Computed values

Sr6PbO8 in Fm-3m, cubic by PBEsol => calculated E_gap 1.76 eV
Bi6WO12 in R-3, rhombohedral, +4.5% shear deformation between [1-100] and [11-20] by HLE17 => calculated E_gap 2.56 eV
In5GaSe3S3 in P3m1, trigonal, (0001)-plane biaxial strain: +1.5% by LDA (remark: doubtful: the gap is so narrow that the bands may be crossed or inverted) => calculated E_gap 0.10 eV
PbCdBr2I2 in C2/m, monoclinic, +1.12% shear deformation between [010] and [001] by HSE06+D3 => calculated E_gap 3.39 eV
SiP in P-3m1, trigonal by HSE06+D3(BJ) => calculated E_gap 0.79 eV [experiment: SiP (Cmc21): band gap = 1.71 eV]
TlInSeCl6 in I-4, tetragonal, using the TlInSeBr6 cell parameters by evGW0@PBEsol => calculated E_gap 4.45 eV
TaNi2As2 in P-3m1, trigonal by vdW-DF3-opt2 => calculated E_gap 0.00 eV
SiSe2 in P-3m1, trigonal, using the SiS2 cell parameters by r²SCAN+D3(BJ) => calculated E_gap 0.34 eV [experiment: unstrained SiSe2 (phase not stated): band gap = 2.4 eV]
ordered AlP0.8Sb0.2 in I-4m2, tetragonal by LC-ωPBE => calculated E_gap 5.53 eV
Zn6HfO8 in Fm-3m, cubic by HISS => calculated E_gap 4.05 eV
SrMgAl4 in P6/mmm, on the lattice of SrMgGa4 by PBEsol => calculated E_gap 0.00 eV
MgZn2S3 in Pmn21, orthorhombic by DD-PBE0 => calculated E_gap 3.93 eV